Task: estimate the r2SCAN+rVV10 result for GeW2S6 in P-3m1.
Answer: V/N 19 Å³/atom

Task: estimate the r2SCAN result for Ru3Pt3Ga in P-1, No. 2.
Answer: formation energy per atom -0.2 eV per atom

Task: estimate the r2SCAN result for MnAuSi2 in C2/m, No. 12.
Answer: total magnetic moment per atom 0.0 μB per atom

Q: What does r2SCAN give for Cr in Pm-3n?
A: The V/N is 11 Å³/atom.
Experimentally, Cr (Im-3m) has a volume of 11.99 Å³/atom (diffraction).

Q: What does BEEF-vdW against the same mixture relaxed again give for AlC in R-3m, No. 166 (compare: mixture)?
A: The BEEF-vdW energy relative to the mixture of competing phases is 60 meV per atom.

Q: What does HSEsol give for TlAgF4 in R-3m, No. 166?
A: The calculated band gap is 1.7 eV.

Task: estimate the r2SCAN result for YScMnNiIr in Cc.
Answer: formation energy per atom -0.6 eV per atom

Task: estimate the r2SCAN result for Mg6ZnFe17O31N in P1, No. 1.
Answer: V/N 10 Å³/atom

Q: What does r2SCAN+rVV10 give for Sb2Si3S6 in I-43m?
A: The weight loss as sulfur in the first decomposition step is 37.0 %.

Q: What does r2SCAN+U give for La2Cu2O5 in Cc, No. 9?
A: The density is 6.74 g/cc and the decomposition energy (negative if stable) is 72 meV per atom.

Task: estimate the r2SCAN result for a (110)-oriented V3Cr2GaSn2 surface in I4/m, No. 87.
Answer: γ_surf 1.4 J m⁻²

Task: estimate the r2SCAN result for BaRh2Ge2As4 in Pc, No. 7.
Answer: density 6.55 g/cc, decomposition energy (negative if stable) 168 meV per atom, cohesion energy 4.06 eV per atom and density of states at the Fermi energy 0.03 per eV per atom

Task: estimate the r2SCAN result for Mg6CoRu3 in R32.
Answer: V/N 16 Å³/atom

Task: estimate the r2SCAN result for Ta3V in Pm-3n, No. 223.
Answer: density 14.17 g/cc, decomposition energy (negative if stable) 78 meV per atom, cohesion energy 7.11 eV per atom and density of states at the Fermi energy 0.41 per eV per atom

Q: What does r2SCAN give for Bi5Fe7O18 in C2, No. 5?
A: The total magnetic moment per atom is 0.2 μB per atom.

Q: What does r2SCAN give for a (001)-oriented Mg4Co2Pd5Sb4 surface in P-42m, No. 111?
A: The γ_surf is 1.0 J m⁻².